Calculated properties

* HfZrS2Se2, freestanding sheet: PBE IP 5.69 eV
* monoclinic Mg2ZnO3 (space group P2_1/m, #11), neutral O vacancy (V(O)) (next to 3 Mg and 3 Zn), 24-atom supercell, elemental reference states: PBEsol formation energy E_f 5.07 eV
* SiGe (space group P-6m2), Fe substituting for Si, 1 in 18: PBE length of lattice vector a 3.953 Å, lattice parameter c 6.509 Å, doped-site bond distance d_avg, averaged over the 4 nearest neighbours 2.344 Å, ΔV_atom/V_atom -0.226 %
* hexagonal HfNi2Sb (space group P6_3/mmc, #194), (10-10)-oriented surface, 11.0 Å thick layer: PBE mean nearest-neighbor separation 2.511 Å, slab thickness d between the centres of the outermost atoms 9.392 Å, closest atom–atom distance 2.364 Å
* zinc-blende aluminum arsenide, (110)-oriented surface, 10.0 Å thick layer: HSEsol conduction band minimum below the vacuum level 4.41 eV [measured: AlAs (F-43m): electron affinity = 3.5 eV (approximate value)]
* tetragonal NaAlGe (space group P4/nmm, #129), (100)-oriented surface, 4.2 Å thick layer: MS2 IP 3.25 eV
* 3R-tantalum disulfide, freestanding sheet, 3-layer slab: PBE+D3(BJ) vacuum work function 5.97 eV [measured: TaS2 (P63/mmc): work function = 5.6 eV]
* α-tungsten disilicide, (001)-oriented surface, 11.7 Å thick layer: PBEsol vacuum work function 4.53 eV [measured: WSi2 (I4/mmm): work function = 4.62 eV]
* tetragonal YBi2O4Br (space group P4/mmm, #123), substitutional Se impurity at the Br site (Se(Br)), substituted fraction x = 1/4: PBEsol calculated largest gap near EF 0.868 eV, calculated highest occupied to lowest unoccupied eigenvalue gap 0.000 eV
* CuAl6 (space group C2/m): MACE-MPA-0 (machine-learned potential) formation enthalpy -0.02 eV per atom
* TiTaAlC (space group P-3m1), neutral Ta vacancy, 32-atom cell: LDA density of electronic states g(E) within roughly 0.4 eV on either side of the Fermi level 0.386 states/eV per atom
* LiZnP, (110) film, about 8 Å thick: PBEsol+D3(BJ) conduction band minimum below the vacuum level 2.77 eV